{"formula": "Cu₂AgCo₃", "sg": "P3m1", "case": "(112̄0) facet, 6.4 Å thick film", "xc": "DFT-r2SCAN", "computed band gap [eV]": 0.0}
{"formula": "Al₄InSb₅", "sg": "I4̄m2", "case": "(1 0 0) facet, 6.6 Å thick film", "xc": "DFT-HSE06", "computed band gap [eV]": 0.5}
{"formula": "MoTiC₂", "sg": "R3̄m", "xc": "DFT-HSE06", "computed band gap [eV]": 0.0}
{"formula": "Ta6CuPd3", "sg": "Amm2", "xc": "DFT-PBEsol", "remark": "doubtful: it relaxed to a cell whose proportions differ from the given one's by over 8%", "computed band gap [eV]": 0.0}
{"formula": "half-Heusler RhHfAs", "xc": "GAM", "computed band gap [eV]": 0.3}
{"formula": "SnGe2", "sg": "Imma", "case": "(001) surface, 12.0 Å film, hydrogen-capped", "xc": "DFT-HSE06", "computed band gap [eV]": 0.7}
{"formula": "Ti₃Pb₂O₈", "sg": "C2/m", "xc": "HISS", "computed band gap [eV]": 3.7}
{"formula": "GaAuSr₄", "sg": "P4/mmm", "case": "(1 1 0) facet, 10.9 Å thick film", "xc": "WC", "computed band gap [eV]": 0.0}
{"formula": "TlInSe", "case": "(100) film, about 11 Å thick (on the ordered crystal's own axes), with Ag for the outermost Tl", "xc": "DFT-HSE06", "computed band gap [eV]": 0.7}
{"formula": "lead(II) oxide", "sg": "P6₃mc", "case": "2D slab, number of layers: 1", "xc": "DFT-HSE06", "computed band gap [eV]": 3.3, "experiment": "bulk PbO (tetragonal alpha-PbO (litharge), P4/nmm): band gap 1.8 eV (single crystal, reflectivity)"}
{"formula": "NbHf₂VC₄", "sg": "C2/m", "xc": "GAM", "computed band gap [eV]": 0.0}
{"formula": "In₄AuCu", "sg": "I422", "xc": "AM05", "computed band gap [eV]": 0.0}